ErPt (Pnma), no spin by DFT-r2SCAN (remark: 4f levels left out) => computed energy band gap 0.00 eV
ScHf2Ti6N9 (R-3m) by DFT-r2SCAN => computed energy band gap 0.00 eV
AlSbO<sub>3</sub> (R-3) by an optimally tuned hybrid with spin-orbit coupling => computed energy band gap 4.75 eV
PuCl<sub>5</sub> (C2/c) by DFT-HSE06 => computed energy band gap 2.02 eV
V<sub>3</sub>Mn<sub>4</sub>Co (Im-3m) by DFT-r2SCAN => computed energy band gap 0.00 eV
niobium(III) oxide (Nb<sub>2</sub>O<sub>3</sub>) (R-3c) by DFT-HSE06 => computed energy band gap 0.00 eV
Rb<sub>2</sub>GdScO<sub>4</sub> (P2/m) by DFT-HSE06 => computed energy band gap 4.66 eV
β-MnS (F-43m) by DFT-HSE06 => computed energy band gap 3.36 eV
vanadium monosulfide (VS) (C2/m) by DFT-HSE06 => computed energy band gap 2.20 eV
BaPdSnSe<sub>4</sub> (I4/mcm), start: r²SCAN by GW (G0W0@r2SCAN) => computed energy band gap 2.05 eV
LiCu<sub>3</sub>HfS<sub>4</sub> (P-43m) by DFT-HSE06 => computed energy band gap 3.16 eV
KNaZnSiSe<sub>4</sub> (P4/nbm) by DFT-HSE06 => computed energy band gap 3.00 eV
Zn<sub>21</sub>S<sub>20</sub> (Cm) by DFT-r2SCAN => computed energy band gap 2.58 eV
Ba<sub>4</sub>Al<sub>6</sub>O<sub>12</sub>(O<sub>2</sub>) (R3m) by DFT-r2SCAN => computed energy band gap 3.52 eV
Cu2CdSiS4 (Pmn21) by DFT-HSE06 => computed energy band gap 2.39 eV; vs measured: optical gap = 2.52 eV (at an unstated temperature, by diffuse reflectance spectroscopy)
NaBeAlTe<sub>3</sub> (Cc) by G0W0 with spin-orbit coupling => computed energy band gap 3.51 eV
Tl<sub>2</sub>TiO<sub>5</sub> (C2/m) by DFT-HSE06 => computed energy band gap 1.85 eV
Ca5YGe3 (Imm2) by DFT-r2SCAN => computed energy band gap 0.00 eV
alpha-nickel molybdate by DFT-HSE06 => computed energy band gap 4.07 eV; vs measured: band gap = 2.2 eV
TiTa2C3 (I4/mmm) by DFT-r2SCAN => computed energy band gap 0.00 eV
CuAlSi<sub>2</sub>P<sub>4</sub> (I-4) by DD-r2SCANH with spin-orbit coupling => computed energy band gap 1.67 eV
NaMgZnBeScSe5 (Pm) by HSEsol => computed energy band gap 2.23 eV
NiAl<sub>2</sub>Te<sub>4</sub> (R-3m) by r2SCAN+rVV10 => computed energy band gap 0.66 eV
Bi<sub>23</sub>MoAs<sub>8</sub>Se<sub>24</sub> (Cm) by DFT-HSE06 => computed energy band gap 0.43 eV
Hf<sub>3</sub>MoO<sub>9</sub> (P-1) by DFT-HSE06 => computed energy band gap 3.96 eV
MgHg<sub>2</sub>Te<sub>3</sub> (Cc) by DFT-HSE06 => computed energy band gap 1.05 eV
Sn3GeS8 (P-3m1) by DFT-HSE06 => computed energy band gap 1.97 eV
Cu2Al2W3MoO16 (P1) by DFT-HSE06 => computed energy band gap 1.83 eV
Ga<sub>7</sub>NbO<sub>12</sub> (P-1) by DFT-HSE06 => computed energy band gap 0.70 eV
BVO (BiVO<sub>4</sub>) (P-4) by DFT-HSE06 => computed energy band gap 3.28 eV
Li<sub>2</sub>Sr<sub>3</sub>Mg<sub>2</sub>Al<sub>2</sub>N<sub>6</sub> (Cm) by DFT-r2SCAN => computed energy band gap 2.46 eV
Mn<sub>16</sub>O<sub>48</sub>BrCl<sub>15</sub> (Pm) by HSE06+D3 => computed energy band gap 2.85 eV